First-principles data

crystal, space group, system, experiment, functional, remark, result
Mg₂CdZnO₄, No. 6, "(001) in-plane biaxial strain of +2%, no out-of-plane cell relaxation", -, DFT (PBEsol), -, energy relative to the unstrained structure 7.516 meV per atom; average of the two in-plane principal stresses (tension taken as positive) 4.785 GPa
layered hexagonal aluminum nitride, -, P63/mmc before relaxation, AlN (P63mc): volume = 10.43 Å³/atom (diffraction), MACE-MPA-0 (machine-learned potential), -, cell volume per atom 9.9 Å^3/atom
TaMoSe₄, -, free-standing 2D crystal, -, DFT (PBEsol), -, work function 5.46 eV
NbRu₂IrO₈, No. 35, uniaxial [001] strain of +1%, -, DFT-LDA, -, lattice parameter a 6.384 Å; lattice parameter b 6.512 Å; unit-cell edge length c 6.108 Å; ρ 8.047 g/cm3; mean nearest-neighbour distance 1.946 Å; shortest Ru–neighbor distance in the first coordination shell 1.912 Å
W₂NbCrN₄, No. 156, under biaxial strain of -2% in the (0001) plane, -, PET-OMat-S (machine-learned potential), -, cell volume per atom 9.8 Å^3/atom
zirconium germanate, No. 113, -, -, MACE-MPA-0+D3(BJ) (machine-learned potential), -, wavenumber of the lowest-lying optical phonon at the Brillouin zone centre (negative if imaginary) 94.29 cm⁻¹
CdLaScO₄, No. 107, -, -, HSE06 hybrid DFT, -, calculated bandgap 2.29 eV
HfTiWC, P-6m2, -, -, MACE-MPA-0 (machine-learned potential), -, wavenumber of the lowest-lying optical phonon at the Brillouin zone centre (negative if imaginary) 34.72 cm⁻¹
cubic aluminum arsenide, -, uniaxial [001] strain of +3%, -, DFT (PBE), -, energy relative to the unstrained structure 4.919 meV per atom; applied uniaxial stress (σ > 0 for tension) 2.310 GPa
Ga6NP5, C222, -, -, DFT (PBE), -, ρ 4.262 g/cm3; mean nearest-neighbour distance 2.236 Å; lattice parameter a 5.356 Å; lattice parameter b 15.96 Å; unit-cell edge length c 5.352 Å; average distance from the Ga site to its first coordination shell 2.261 Å
zincblende zinc selenide, No. 216, under biaxial strain of +1.2% in the (001) plane, unstrained ZnSe (F-43m): band gap = 2.8 eV (bulk), GW (G0W0 from PBEsol), -, calculated minimum vertical band gap 2.195 eV
Ni₂InAl₃, No. 42, -, -, DFT (PBEsol), -, cell volume per atom 14.8 Å^3/atom
Pt₂Re₂SeTe₇, No. 156, -, -, DFT-LDA, -, density of states within about 0.4 eV of the Fermi energy 0.603 states/eV per atom
Al₄Se₃S, No. 156, -, -, r2SCAN+D3(BJ), -, harmonic mean of the directional hole effective masses 0.548 m_e
HfSe2, -, sheet, -, PBE+SOC, -, E_vac − E_VBM 5.23 eV
SnTiO₃, No. 38, at a pressure of 2.5 GPa, -, DFT (PBEsol), doubtful, shortest Sn–neighbor distance in the first coordination shell 2.198 Å
Cd2SSe, P3m1, "+1.5% uniaxial strain along [0001], other dimensions held", -, DFT (PBE), -, energy relative to the unstrained structure 1.207 meV per atom; applied uniaxial stress (σ > 0 for tension) 1.192 GPa
wurtzite gallium nitride, -, -, volume = 11.52 Å³/atom (diffraction), SevenNet-0 (machine-learned potential), -, cell volume per atom 11.7 Å^3/atom
TiReSi, P-62m, -, -, DFT (PBE), -, density of states within about 0.2 eV of the Fermi energy 0.248 states/eV per atom
CdZn₅O₆, No. 38, -, -, PBE+D3(BJ), -, lattice parameter a 5.929 Å; lattice parameter b 3.223 Å; unit-cell edge length c 18.03 Å; ρ 5.159 g/cm3; mean nearest-neighbour distance 1.902 Å
Mg₂SnGeN₄, No. 7, "uniaxial strain ∥ [001]: +2%, transverse dimensions constant", -, HSE06@PBE, -, calculated minimum vertical band gap 2.876 eV
TaNbV₂O₁₀, No. 6, under biaxial strain of -1.2% in the (100) plane, -, r2SCAN meta-GGA, without LO-TO splitting, highest Γ-point phonon frequency 1019 cm⁻¹
CoZrN₂Cl, No. 22, -, -, DFT (PBEsol), -, calculated bandgap 0.00 eV
Ga₃AlP₄, No. 25, strained +1.12% in shear between [100] and [010], -, PBE0@PBE, -, calculated minimum vertical band gap 2.912 eV
Pb₂CaWO₆, No. 225, -, -, PET-OMat-S (machine-learned potential), -, wavenumber of the lowest-lying optical phonon at the Brillouin zone centre (negative if imaginary) -181.7 cm⁻¹
Cd₂ZnCl₆, -, "free-standing 2D crystal, in the unit cell of Mg₂ZnCl₆", -, PBE+D3(BJ), -, E_vac − E_VBM 7.63 eV
B1 yttrium antimonide, -, at a pressure of 4.5 GPa, -, r2SCAN meta-GGA, -, density of states within about 0.2 eV of the Fermi energy 0.117 states/eV per atom
TiSn₃O₈, No. 71, -, -, r2SCAN meta-GGA, without LO-TO splitting, highest Γ-point phonon frequency 772 cm⁻¹
magnesium germanium nitride, No. 156, -, "MgGeN2 (Pna21): band gap = 4.28 eV (film, optical transmittance)", HSE03, -, calculated minimum vertical band gap 1.004 eV
Hg₄SeTe₃, No. 160, uniaxial [0001] strain of +0.5%, -, AM05, -, calculated bandgap 0.00 eV
zirconia, No. 137, at a pressure of 7.5 GPa, "ZrO2 (tetragonal, P42/nmc): smallest direct gap = 5.87 eV (film, nanostructure, 5 nm layers in Al2O3 nanolaminate, Al2O3 absorption subtracted, optical transmission and reflection)", GW (G0W0 from PBEsol), -, calculated minimum vertical band gap 5.796 eV
KZnAs, No. 216, -, -, DFT (PBEsol), -, ρ 3.945 g/cm3; mean nearest-neighbour distance 2.905 Å; lattice parameter a 6.710 Å; average nearest-neighbor distance at the 4-coordinate K site 2.905 Å